- SnF4 in I4/mmm: B3LYP atomic volume 14 Å^3/atom; vs lab value: volume 13.01 Å³/atom (diffraction)
- downeyite (selenium dioxide): r2SCAN0 theoretical E<sub>gap</sub> 6.4 eV
- rhombohedral Bi2Te3 in R-3m: RPBE (remark: it relaxed far from the starting structure) ε<sub>s</sub> 56; vs lab value: static permittivity 290 (single crystal, in the basal plane, 15 K, far-infrared reflectivity)
- L12 ErPt<sub>3</sub>: vdW-DF3-opt2 formation energy -1.1 eV atom⁻¹; vs lab value: formation enthalpy -374.4 kJ/mol (powder, direct synthesis calorimetry)